| Crystal | Symmetry | Case | Theory | Remark | Result | measured |
|---|---|---|---|---|---|---|
| MgTlO6I | P312 | at 4 GPa | MACE-MPA-0 (machine-learned potential) | - | volume 12.3 Å³/atom | - |
| ZnPb5Se6 | C2/m | on the lattice of CdPb5Se6 | HSE06 | - | computed minimum vertical band gap 1.387 eV | - |
| manganese zinc cobalt selenide MnZn2CoSe4 | P-42m, #111 | - | r2SCAN | - | volume 23.2 Å³/atom | - |
| calcium indium selenide CaIn2Se4 | I422, #97 | - | r²SCAN+D3(BJ) | - | E_form -1.09 eV/atom | - |
| cadmium mercury zinc telluride CdHg3Zn2Te6 | P3m1, #156 | - | r2SCAN | doubtful: the gap is so narrow that the bands may be inverted | conduction-band effective mass 0.03 m_0 | - |
| ScAgZnAl intermetallic | F-43m, #216 | +3% biaxial strain in the (001) plane | r2SCAN | doubtful: the average over energy may be far from the value at the Fermi level itself, and can even change the other way | density of states N(E) averaged over approximately EF ± 0.2 eV 0.306 states/eV per atom | - |
| n = 3 Ruddlesden–Popper Sr4Ti3O10 | - | +1% biaxial strain in the (001) plane | LC-ωPBE+SOC | - | computed minimum vertical band gap 8.814 eV | - |
| platinum silicide Pt2Si | I4/mmm, #139 | -1% uniaxial strain along [001] | r2SCAN | - | average transverse strain 0.308 % | - |
| In2AlP2As | P3m1, #156 | - | r2SCAN | - | harmonic mean of the directional hole effective masses 0.214 m_0 | - |
| ZrFeRhGa intermetallic | F-43m, #216 | at 12 GPa | PBEsol | - | volume 13.5 Å³/atom | - |
| hafnium sulfide HfS3 | P2_1/m, #11 | - | LDA | - | computed minimum vertical band gap 0.908 eV | HfS3 (monoclinic ZrSe3-type, P21/m): smallest direct gap 2.3 eV (nanostructure, UV-vis-NIR absorption) |
| TiW4 intermetallic | P-1, #2 | - | LAK | - | density of states N(E) averaged over approximately EF ± 0.4 eV 0.586 states/eV per atom | - |